First-principles data

| formula | symmetry | system | expt. | theory | mean atomic volume [Å^3/atom] |
|---|---|---|---|---|---|
| MoNb₂O₈ | P1 | - | - | SevenNet-l3i5 (machine-learned potential) | 14.7 |
| RuIr₂Ba | R3m | - | - | HISS | 23.8 |
| HgTl₂SiSe₄ | I4̄2m | - | - | PET-OMat-S (machine-learned potential) | 28.8 |
| CdCrF6 | R-3 | - | volume = 13.42 Å³/atom (diffraction) | DFT-PBEsol | 13.6 |
| ordered Ga₀.₂₅Al₀.₇₅N | C2/m | under 12 GPa pressure | - | DFT-r2SCAN | 8.2 |
| TiNb2Si2C5 | P3m1 | - | - | r2SCAN+D3(BJ)-ATM | 12.3 |
| Al₆Cu₂PtRu₃ | I4mm | - | - | PET-MAD-S 1.6 (machine-learned potential) | 13.3 |
| ZnTe | P4₂/mnm | - | ZnTe (F-43m): volume = 28.08 Å³/atom (diffraction) | DFT-r2SCAN | 30.1 |
| Y₂NBi | P4/nmm | +2% biaxial strain parallel to (110) | - | HSE12+SOC | 24.0 |
| GaP | - | - | volume = 20.24 Å³/atom (diffraction) | DFT (LDA) | 19.6 |
| Ga₂ZnO₄ | Cmcm | - | - | DFT-r2SCAN | 9.5 |
| Hg3TeS2 | C2 | - | - | DFT-HSE06 | 30.9 |